First-principles data

Calculations on silicon-III with DFT (PBE) yield a volume per atom of 19 Å^3/atom. In experiments on it, the volume is 18.26 Å³/atom (diffraction).

Calculations on antiperovskite Ca3SnO with DFT (LDA) yield a volume per atom of 21 Å^3/atom. As measured, it has a volume of 22.59 Å³/atom (diffraction).

Calculations on rock-salt SnS (space group Fm-3m) with revPBE yield a volume per atom of 26 Å^3/atom. Experimentally, it has a volume of 24.39 Å³/atom (diffraction).

With MACE-MPA-0 (machine-learned potential), we obtain for rock-salt lead telluride (space group Fm-3m, cubic) a volume per atom of 35 Å^3/atom. When it is measured, the volume is 33.90 Å³/atom (diffraction).